First-principles data

perovskite (CaTiO3)_8 containing 3 substitutional Hf at Ti positions, one special quasirandom structure, stress-free, space group P1, pseudo-cubic axes ordered a ≤ b ≤ c
functional: PBEsol
remark: not checked against measurements
unit-cell edge length a: 3.868 Å
b-axis length: 3.877 Å
cell length c: 3.879 Å
volume per formula unit: 58.16 Å³
average cation–anion–cation bond angle between linked octahedra: 150.1 °
max(abs(α − 90°), abs(β − 90°), abs(γ − 90°)): 1.6 °

TiO2 anatase, C2/m film, (101) orientation, biaxial strain of +1%, with a, b, c as in ideal anatase
functional: r2SCAN+rVV10
remark: not checked against measurements
unit-cell edge length a: 3.751 Å
b-axis length: 3.813 Å
cell length c: 9.596 Å
volume per formula unit: 34.31 Å³
max(abs(α − 90°), abs(β − 90°), abs(γ − 90°)): 0.8 °

zb-Ga0.75Sc0.25N:La with La on 4.17% of cation sites, zero pressure, one Ga34Sc12La2N48 SQS
functional: PBEsol
remark: not checked against measurements
unit-cell edge length a: 4.628 Å

Mg-doped layered hexagonal ZnO (58.3% of cation sites, layers held flat), zero pressure, one Mg28Zn20O48 SQS
functional: r²SCAN
remark: not checked against measurements
unit-cell edge length a: 3.466 Å
c-axis length: 4.273 Å

(Zn, W)-codoped w-GaN with Zn on 6.25% and W on 2.08% of cation sites, zero pressure, one Ga44Zn3WN48 SQS
functional: HSE06
remark: not checked against measurements
unit-cell edge length a: 3.198 Å
c-axis length: 5.190 Å

wurtzite GaN, stress-free
functional: PBEsol
unit-cell edge length a: 3.183 Å
c-axis length: 5.186 Å

(Sr, Si)-codoped w-AlN with Sr on 12.5% and Si on 12.5% of cation sites, zero pressure, one Al36Sr6Si6N48 SQS
functional: LDA
remark: not checked against measurements
unit-cell edge length a: 3.168 Å
c-axis length: 5.072 Å

Cu2HfIn (Fm-3m)
functional: PBEsol
lattice parameter along the a axis: 6.3146 Å
lab value: a = 6.351 Å (single crystal, single-crystal X-ray diffraction)

polar orthorhombic (Pca21) Hf0.5Zr0.5O2 with La on 6.25% of the cation sites, Ge on 3.12% of the cation sites and compensating vacancies on 1.56% of the O sites, stress-free, one quasi-random Zr15Hf14La2GeO63 cell
functional: r2SCAN+rVV10
remark: not checked against measurements
unit-cell edge length a: 5.285 Å
b-axis lattice constant: 5.087 Å
c-axis length: 5.114 Å

perovskite-phase SrTiO3 with 1 lanthanum and 1 lithium co-substituted for strontium in every 4 formula units, most stable configuration found, fully relaxed, monoclinic Cm, pseudocubic a ≤ b ≤ c
functional: r2SCAN+rVV10
remark: not checked against measurements
unit-cell edge length a: 3.826 Å
b-axis length: 3.901 Å
cell length c: 3.925 Å
volume per formula unit: 58.58 Å³
average cation–anion–cation bond angle between linked octahedra: 163.1 °
max(abs(α − 90°), abs(β − 90°), abs(γ − 90°)): 1.0 °

layered hexagonal (held flat) Ga0.75Sc0.25N with In on 4.17% of the cation sites, stress-free, one quasi-random Ga34Sc12In2N48 cell
functional: r²SCAN
remark: not checked against measurements
unit-cell edge length a: 3.433 Å
c-axis length: 4.619 Å

yttrium- and gallium-doped Pca2_1 Hf0.5Zr0.5O2 with the two dopants on 6.25% and 6.25% of the cation sites respectively and 3.12% of the O sites vacant for charge compensation, zero pressure, one Hf14Zr14Y2Ga2O62 SQS
functional: PBEsol
remark: not checked against measurements
unit-cell edge length a: 5.244 Å
b-axis lattice constant: 5.039 Å
c-axis length: 5.088 Å